DFT results

At the DFT (r2SCAN) level, a neutral W vacancy (site 1 of 3) in VW3CN3 (P3m1) (32-atom cell, from the pure elements) shows an E_form of 2.03 eV. At the hybrid DFT (HSE06) level, a Bi-for-Cd substitution (Bi(Cd)) (site 2 of 3) in ZnCd5O6 (C2/m) (20% Bi doping) shows a theoretical max. energy gap near EF of 2.104 eV and a theoretical occupied-unoccupied gap of 0.000 eV. Measurements on ZnCd5O6 (alloy, Fm-3m) find an optical gap of 2.88 eV (film, optical absorption). At the MN15 level, SnHf2Se5Te (Cm) (remark: doubtful) shows a theoretical max. energy gap near EF of 1.932 eV and a theoretical occupied-unoccupied gap of 1.932 eV. At the MACE-MPA-0 (machine-learned potential) level, ZrNb2VN4 (Imm2) shows an atomic volume of 10.7 Å^3/atom. According to hybrid DFT (HSE06), a neutral vacant Hf site (Va(Hf)) (site 2 of 2) in NbHf4C5 (C2/m) (30-atom supercell) has a density of states within about 0.4 eV of the Fermi energy of 0.178 states/eV per atom. According to r2SCAN+SOC, SnAg4Au4 (I4/mmm) has a density of states within about 0.4 eV of the Fermi energy of 0.277 states/eV per atom. At the MACE-MPA-0 (machine-learned potential) level, the (101) surface plane of In4Rh5Nb (P4/mmm) (thickness t = 11.9 Å) shows a surface energy γ of 1.57 J m-2. At the DFT-PBEsol level, the (110) surface plane of CeSb (Fm-3m) (thickness t = 13.3 Å) shows a density of states within about 0.2 eV of the Fermi energy of 4.554 states/eV per atom, a spin polarization near EF of 89.19 % and a largest atomic spin magnetic moment of 0.934 μB. At the LAK level, a neutral vacant Mg site (Va(Mg)) (next to 1 S and 3 Se) in CdMgSSe (Cm) (36-atom supercell) shows a cell spin magnetic moment of 2 μB and a largest atomic spin magnetic moment of 0.328 μB. At the PBEsol+DMFT level, MoCl4 (C2/m) shows a long-time d-shell moment in the paramagnet (maximum over sites) of 0.651 μB, a max. d-shell μ_inst of 1.773 μB and a quasi-particle mass in units of the bare band mass of 1.514. According to MS1, a neutral vacant K site (Va(K)) (11-fold site) in NbK7As4 (Pmn2_1) (24-atom supercell) has a cell spin magnetic moment of 1 μB and a largest atomic spin magnetic moment of 0.108 μB. According to revTPSS, the (11-20) surface of In2Al3P5 (R3m) (4.0 Å film) has a VBM depth below vacuum of 5.82 eV.